At the hybrid DFT (HSE06) level, orthorhombic DyMoB4 [Pbam] shows a max. atomic spin moment ms of 5.011 μB. At the rev-vdW-DF2 level, CdMnBr4 [R-3m] shows a max. atomic spin moment ms of 4.416 μB. According to DFT (PBEsol), monoclinic MnBiS2Br(100) [C2/m] (6.2 Å film) (remark: not the ground state) has a max. atomic spin moment ms of 4.111 μB. At the r²SCAN+D3(BJ)-ATM level, triclinic Cd2CuP2O8(001) [P-1] (13.0 Å film) shows a max. atomic spin moment ms of 0.698 μB. At the hybrid DFT (HSE06) level, tetragonal Ca4FeO5(100) [I4/m] (7.3 Å film) shows a max. atomic spin moment ms of 3.523 μB. According to MS1, the (001) surface of ZnVO3 [P-1] (10.0 Å film) has a max. atomic spin moment ms of 1.006 μB. At the hybrid DFT (HSE06) level, trigonal FeCo8Ni3(10-10) [P-31m] (3.7 Å film) shows a max. atomic spin moment ms of 3.114 μB. At the HISS level, CrBr2 [P42/mnm] shows a max. atomic spin moment ms of 3.592 μB. At the hybrid DFT (HSE06) level, TbVO4 [I41/amd] shows a max. atomic spin moment ms of 5.922 μB. According to r²SCAN+rVV10, monoclinic Sr2FeNbO6(010) [P2_1/c] (11.1 Å film) (remark: not the ground state) has a max. atomic spin moment ms of 3.973 μB. According to vdW-DF, a neutral Fe-on-Ni antisite in Sr2FeNiO6 [Fm-3m] (40-atom cell) has a max. atomic spin moment ms of 2.675 μB. According to HISS, orthorhombic BaVS3 has a max. atomic spin moment ms of 1.113 μB. According to rMS-RPBEl, BaFeO6I [P312] (remark: not the ground state) has a max. atomic spin moment ms of 2.829 μB. According to DFT (r2SCAN), a sheet of CoC4N2H4Cl2 has a max. atomic spin moment ms of 2.600 μB. At the DFT (r2SCAN) level, kosmochlor (NaCrSi2O6) shows a max. atomic spin moment ms of 2.551 μB. As measured, it has an ordered moment of 2.3 μB (for Cr). At the HSE12s level, trigonal Nb2MoSe4Te2 [P3m1] shows a max. atomic spin moment ms of 0.743 μB. At the hybrid DFT (HSE06) level, tetragonal Li4IrO4(110) [I4/m] (10.1 Å film) (remark: not the ground state; doubtful: two programs disagree under PBEsol) shows a max. atomic spin moment ms of 1.519 μB. At the HSEsol level, cubic Ba2TiFeO6 [Fm-3m] shows a max. atomic spin moment ms of 3.797 μB. According to rVV10+SOC, a 2D slab of monoclinic MnSnS4 [P2/m] (1 layer) has a max. atomic spin moment ms of 2.904 μB and a largest absolute orbital contribution to an atom's magnetic moment of 0.002 μB. At the r²SCAN+D3(BJ) level, a neutral vacancy on the P sublattice (V(P)) (site 3 of 4) in trigonal In3Al3P4As2 [P3m1] (36-atom cell) shows a max. atomic spin moment ms of 0.100 μB. At the PBEsol+SOC level, hexagonal HCoOCl [P6_3mc] shows a max. atomic spin moment ms of 2.571 μB and a largest absolute orbital contribution to an atom's magnetic moment of 0.149 μB. At the HSE06+D3(BJ) level, a sheet of HfVSnS6 [Cm] (1 layer) shows a max. atomic spin moment ms of 1.093 μB. According to DFT (r2SCAN), Ta substituting for W in triclinic CuWO4 [P-1] (1 in 4) (remark: not the ground state) has a max. atomic spin moment ms of 0.699 μB. According to DFT (r2SCAN), Ta substituting for Zr in MgZrF6 [Fm-3m] (1 in 4) (remark: doubtful) has a max. atomic spin moment ms of 0.539 μB.